According to PET-OMat-S (machine-learned potential), In2AlAs3 (I-4m2, No. 119) has a V/N of 27.4 Å3/atom.
At the GGA-PBEsol level, ScBi2GaO6 (R-3, No. 148) shows a formation energy per atom of -2.02 eV per atom.
According to DFT-LDA, MoFe2Al (I4/mmm, No. 139) ((001)-plane biaxial strain: +2.25%, cell clamped out of plane) has a N(E) within ~0.4 eV of EF of 0.791 states/eV per atom and a max. atomic spin moment ms of 0.948 μ_B.
According to MACE-MPA-0 (machine-learned potential), ordered GeSe0.5Te0.5 (P4/mmm, No. 123) has a V/N of 24.9 Å3/atom.
According to WC, Pt2MnGa (Fm-3m, No. 225) has a N(E) within ~0.2 eV of EF of 0.518 states/eV per atom, a mean Fermi speed of 6.026 10⁵ m/s, a spin polarisation near the Fermi level of -18.36 % and a max. atomic spin moment ms of 3.591 μ_B.
According to DFT-LDA, GaB2As2Sb (P3m1) (remark: doubtful: the gap is so narrow that the bands may be inverted) has a CBM effective mass of 0.18 mₑ.
According to GGA-PBEsol, ordered Ga0.5In0.5N (P4/mmm, No. 123) (3 GPa) (remark: doubtful) has a N(E) within ~0.2 eV of EF of 0.115 states/eV per atom.
At the r²SCAN level, NaAuRe2O8 (I-4, No. 82) (1.5 GPa) shows a V/N of 13.5 Å3/atom.
According to PET-OMAD-S (machine-learned potential), Hf2TiN3 (C2/m, No. 12) (under uniaxial strain of -3% in the [001] direction) has a V/N of 10.6 Å3/atom.
According to GFN1-xTB (tight binding), ZB InP (ε_biax = +2.4% in the (110) plane) has a strain energy Es of 10.61 meV/atom and an average in-plane stress (tensile positive) of 2.648 GPa.
According to PBE+D3(BJ), ZrCl4 (P2/c, No. 13) (under uniaxial strain of -4.5% in the [010] direction) has a static relative permittivity of 6.4.
According to r²SCAN, zinc-blende AlAs (F-43m) (-3% biaxial strain in the (001) plane, other dimensions held) (remark: without LO-TO splitting) has a highest-frequency Γ mode without LO–TO splitting of 388 cm⁻¹. Measurements on unstrained AlAs (zinc blende, F-43m) find a highest zone-centre phonon of 363 cm⁻¹ (Raman).
According to r²SCAN, Mn2SeSO8 (Amm2, No. 38) (magnetic ordering: ferromagnetic) has an a of 6.783 angstrom, a cell length b of 5.443 angstrom, a unit-cell edge length c of 8.167 angstrom, a D_calc of 3.843 g/cm^3 and an avg. NN distance rNN of 1.650 angstrom.
At the GGA-PBEsol level, GeV3C3Sn (Pmm2, No. 25) (4 GPa) shows an a of 3.284 angstrom, a cell length b of 6.679 angstrom, a unit-cell edge length c of 5.066 angstrom, a D_calc of 5.681 g/cm^3, an avg. NN distance rNN of 2.003 angstrom and a shortest C–X distance (X in the first shell) of 1.903 angstrom.
According to GGA-PBEsol, thortveitite (Sc2Si2O7) (C2/m, No. 12) has a mean distance d_avg of the 6 nearest atoms from the Sc site of 2.114 angstrom.
According to PBE0@PBE, a two-dimensional (2D) nanosheet of CdSn5O6 has a calculated minimum direct energy gap of 3.086 eV.
According to GGA-PBEsol, BiSbS3 (C2, No. 5) (ε_biax = +3% in the (001) plane) has a CBM effective mass of 0.36 mₑ.
According to SCAN, HfTaC2 (Pm) has a N(E) within ~0.4 eV of EF of 0.238 states/eV per atom.
At the PBE+U level, NaBaFeF6 (P-31c) shows a net spin moment of 0.56 μB/atom.
According to GGA-PBE, Ag2NiGe (P3m1, No. 156) (5 GPa) has a V/N of 15.3 Å3/atom.
According to GGA-PBE, ZrSiC2 (P3m1, No. 156) (+3% [1-100] uniaxial strain, lateral dimensions fixed) (remark: doubtful) has a static relative permittivity of 22.2.
According to r²SCAN+rVV10, PbSnSSe (Amm2, No. 38) (under uniaxial strain of -1% in the [100] direction) has a V/N of 26.2 Å3/atom.
According to GGA-PBEsol, BaSO4 (F-43m) has a formation energy per atom of -2.21 eV per atom. In the lab, BaSO4 (Pnma) shows a formation enthalpy of -1473.2 kJ/mol, or -2.5448 eV/atom (298 K).
At the GGA-PBE level, a two-dimensional (2D) nanosheet of GaSe shows an ionization energy of 5.83 eV.